Pb4Mg4S7Se in Cm, -0.5% (100) biaxial strain; GGA-PBEsol; longest distance from Mg to its first shell of neighbours: 2.643 Å; strain normal to the (100) plane: 0.508 %
NbTiN2 in P-6m2; GGA-PBEsol; density: 7.090 g/cm³; mean distance to the nearest neighbour: 2.143 Å; lattice constant a: 2.936 Å; lattice constant c: 5.296 Å; mean distance from the Nb site to its 6 nearest neighbours: 2.166 Å
Hf2ZrC3 in P2_1/m; GGA-PBE; density of states within about 0.4 eV of the Fermi level: 0.146 states/eV per atom
TiWVC2 in R3m, +1.2% biaxial strain in the (0001) plane; r²SCAN; strain normal to the (0001) plane: -0.766 %
Nb2S5 in I4/mmm; GGA-PBE; bulk modulus: 56 GPa
WGeSi in Cmmm, -2.4% biaxial strain in the (001) plane; GGA-PBE; lattice constant a: 4.542 Å; lattice constant b: 7.882 Å; lattice constant c: 4.689 Å; density: 11.26 g/cm³; mean distance to the nearest neighbour: 2.600 Å; shortest distance from Si to its first shell of neighbours: 2.561 Å
Na3Cr3GeO8 in P2/m; PET-OMat-S (machine-learned potential); shear modulus (Hill average): 64.38 GPa; Young's modulus (Hill average): 159.7 GPa; Poisson's ratio (Hill average): 0.240; longitudinal speed of sound in a polycrystal: 6.742 km/s; transverse speed of sound in a polycrystal: 3.941 km/s; elastic Debye temperature: 578.7 K
GdY2N3 in P-3m1; DFT-LDA; net magnetic moment: 1.2 μB/atom
CrFe2Al in Fm-3m; WC; volume: 11 Å³/atom
Sr2HfTiO6 in P4/mmm, at 4 GPa; PET-MAD-S 1.6 (machine-learned potential); volume: 13 Å³/atom
In2PAs in F-43m; r²SCAN; hole mass (harmonic mean over directions): 0.094 m_e; energy relative to the R3m order: -0.004 meV/atom
Cd2SSe in P-4m2, +1.5% (110) biaxial strain; Stillinger-Weber (force field); volume: 27 Å³/atom
SnGeSi2O8 in Pmmm; GGA-PBE; mean electron effective mass: 0.30 m_e
MgScS2I in I-4m2, -1.5% biaxial strain in the (001) plane; PBE0; calculated band gap: 3.9 eV
ZrWSe5 in I4mm, at 1.5 GPa; GGA-PBE (remark: doubtful); density of states within about 0.2 eV of the Fermi level: 0.549 states/eV per atom
RhCuAl in P3m1; MACE-MPA-0 (machine-learned potential); bulk modulus: 137 GPa
rock salt zirconium(III) nitride; GGA-PBEsol; elastic constant C44: 121.8 GPa; Poisson's ratio (Hill average): 0.253; longitudinal speed of sound in a polycrystal: 8.079 km/s; transverse speed of sound in a polycrystal: 4.649 km/s; elastic Debye temperature: 675.5 K; vs measured: C44 138 GPa (rock salt), Poisson's ratio 0.25, Debye temperature 515 K (B1, calorimetric, computed per mole of metal atoms, not per mole of all atoms, low-temperature specific heat)
CdZnSe2 in P3m1; GGA-PBEsol; volume: 25 Å³/atom
SiPd in I-4m2; DFT-LDA; volume: 15 Å³/atom; vs measured: SiPd (Pnma): volume 14.51 Å³/atom (diffraction)
Ta4NbN5 in Amm2, under biaxial strain of -3% in the (001) plane, other dimensions fixed; CHGNet 0.3.0 (machine-learned potential); energy relative to the unstrained cell: 53.68 meV/atom; mean in-plane stress, positive in tension: -27.07 GPa
PbCd2SeTe2 in Imm2, 2 GPa; SevenNet-0 (machine-learned potential); volume: 36 Å³/atom
YScInN3 in I4mm; GGA-PBEsol; bulk modulus: 174 GPa
lithium indium ditelluride (LiInTe2) in P3m1; GGA-PBEsol; volume: 32 Å³/atom
Ga2SeS, ultrathin sheet; GGA-PBE (remark: doubtful); electron affinity: 4.2 eV
LaLi2AlO4 in C2/m, at 10 GPa; GGA-PBEsol; lattice constant a: 11.45 Å; lattice constant b: 3.066 Å; lattice constant c: 5.696 Å; density: 4.634 g/cm³; mean distance to the nearest neighbour: 1.893 Å
SnGeS2 in Cm; GGA-PBEsol; density: 4.939 g/cm³; mean distance to the nearest neighbour: 2.626 Å; lattice constant a: 6.854 Å; lattice constant b: 3.900 Å; lattice constant c: 6.800 Å; β of the conventional cell: 109.1 °
Mn2ZnCoGe2 in P-6m2; GGA-PBEsol; density of states within about 0.2 eV of the Fermi level: 0.576 states/eV per atom; spin polarisation near the Fermi level: 0.66 %; largest spin moment on one atom: 2.538 μB
Tl3ClBr2 in P-6m2; HSE06@PBE; calculated band gap: 2.4 eV
HfZrCl6 in P312, 6 GPa; DFT-LDA; volume: 19 Å³/atom
caesium lead iodide (CsPbI3) in I4/mcm, uniaxial strain ε = +3.6% along [100]; rSCAN; mean electron effective mass: 0.19 m_e
HfZrTaO6 in P3m1, +1.12% shear strain between [11-20] and [0001]; PET-MAD-S 1.6 (machine-learned potential); energy relative to the unstrained cell: 0.782 meV/atom; shear stress: 2.135 GPa
1T-platinum disulphide, using the PtSe2 cell parameters; PBE+D3(BJ); lowest optical phonon at the zone centre (negative if imaginary): 250.7 cm⁻¹